Simulation summary

r2SCAN+U predicts that FeAg2CsF6 [F-43m, cubic] has a density of 5.33 g/cm³ and an energy above competing phases of 77 meV/atom.
PBE gives UNSe [P4/nmm, tetragonal] an energy of formation of -1.39 eV/atom.
PBE gives TaHf2B6 [P6/mmm, hexagonal] a density of 11.49 g/cm³, an energy above competing phases of -1 meV/atom, a cohesive energy of 7.39 eV/atom and a states at Fermi level of 0.20 per eV per atom.
r2SCAN+rVV10 predicts that Cu3LiSe3 [C2/m, monoclinic] has an energy of formation of -0.43 eV/atom.
When C3H3O2Br (Cmc21) is measured, the volume is 12.01 Å³/atom (100 K, diffraction). r2SCAN+D4 gives C3H3O2Br [Cmc2_1, orthorhombic] a volume of 11.9 Å³/atom.
r2SCAN predicts that Hf2Zr2Zn3Ga [Fmmm] has an energy of formation of -0.32 eV/atom.
HSE06 gives Be(N3)2 [I-42d] a theoretical band gap of 5.75 eV.
r2SCAN+U fit to orders, Monte Carlo predicts that MoLaO3 [Pnma, orthorhombic] (transition: Néel) has a Néel temperature by the fit to orders of 258 K.
r2SCAN gives Pd3MgH [Pm-3m, cubic] a volume of 12.7 Å³/atom.
HSE06 gives Lu2TlAsSe2 [R-3m, rhombohedral] a theoretical band gap of 0.28 eV.
r2SCAN predicts that Rb4F7 [I23, cubic] has a volume of 19.7 Å³/atom.
r2SCAN+U gives TcVLaSrO6 [Pc, monoclinic] a theoretical band gap of 0.92 eV.
When Rh2MoO6 (P42/mnm) is measured, the volume is 10.68 Å³/atom (diffraction). r2SCAN predicts that Rh2MoO6 [P42/mnm] has a volume of 10.7 Å³/atom.
r2SCAN predicts that LiTaF6 [P42/m] has a theoretical band gap of 6.89 eV.
a learned potential, on a structure that the potential relaxed and DFT didn't gives Mg2Ru4SnSb [P4/mmm] a volume by a learned potential, on a structure that it relaxed and DFT didn't of 15.23 Å³ per atom, a formation energy by a learned potential, on a structure that it relaxed and DFT didn't of -0.216 eV per atom and an energy above rivals by a learned potential, on a structure that it relaxed and DFT didn't of 13 meV per atom.
Measurements on CrF2 (P21/c) find an ordered moment of 3.6 μB (for Cr, give or take 0.2, at 1.9 K, by neutron diffraction, on a powder). r2SCAN+U+rVV10 predicts that CrF2 (chromium(II) fluoride) [Pbcn, orthorhombic] has a largest atomic moment of 3.11 μB, a magnetisation of 1.25 T and a lead of parallel spins over the best other order of 3 meV per magnetic atom.
r2SCAN predicts that Pu3Si [Pm-3m, cubic] has a net moment of 4.39 μB/atom.
r2SCAN predicts that K2GeSi [C2/c, monoclinic] has a volume of 31.9 Å³/atom.
r2SCAN+rVV10 gives In2FeO5H [P-3m1, trigonal] an energy of formation of -1.70 eV/atom.
r2SCAN predicts that MnMgAs [P-62m, hexagonal] has a volume of 16.9 Å³/atom.
r2SCAN+U+rVV10 predicts that Fe2(OH)2F4·3H2O [C2, monoclinic] has a density of 2.69 g/cm³ and an energy above competing phases of 24 meV/atom.
HSE06 predicts that TlVO3 (thallium metavanadate) [Cm, monoclinic] has a theoretical band gap of 3.31 eV.
PBE gives Fe2Co2N [P4/mmm] a net moment of 1.57 μB/atom.
r2SCAN+U predicts that VCr2O6 [C2/m, monoclinic] has a net moment of 0.56 μB/atom.
r2SCAN+U predicts that MoSr2O4 [I4/mmm, tetragonal] has a spin polarisation of a current along its best direction of 0.0 %, a largest altermagnetic splitting of 0.00 eV, a mean altermagnetic splitting of 0.000 eV and a lead of the best altermagnetic order over the best other of -1.5 meV per magnetic atom.
r2SCAN predicts that TiCaLiF6 [P-31c, trigonal] has a density of 3.06 g/cm³, an energy above competing phases of 6 meV/atom and a cohesive energy of 5.25 eV/atom.
PBE gives LuAu2 [I4/mmm] a net moment of 0.00 μB/atom.
r2SCAN predicts that GaMo2V3C4 [P-6m2, hexagonal] has a density of 7.27 g/cm³, an energy above competing phases of 72 meV/atom, a cohesive energy of 6.22 eV/atom and a states at Fermi level of 0.45 per eV per atom.
r2SCAN+rVV10 gives HfP2 (hafnium diphosphide) [Pnma, orthorhombic] a net moment of 0.00 μB/atom.
Experiment gives Rh5Sc3B2 (P4/mbm) a volume of 13.68 Å³/atom (diffraction). PBE gives Rh5Sc3B2 [P4/mbm, tetragonal] a volume of 14.0 Å³/atom.
r2SCAN predicts that Fe3S4 (iron(II,III) sulfide) [C2/m, monoclinic] has an energy of formation of -0.45 eV/atom.
HSE06 predicts that BePb3O4 [P6_3, hexagonal] has a net moment of 0.00 μB/atom.